DFT results

Calculations on cubic CsRb2LuF6 (No. 225) with r2SCAN meta-GGA yield a cell volume per atom of 23.4 Å^3/atom.
With r2SCAN meta-GGA, we obtain for low quartz (silicon(IV) oxide) a cell volume per atom of 12.6 Å^3/atom. When it is measured, the volume is 12.57 Å³/atom (diffraction).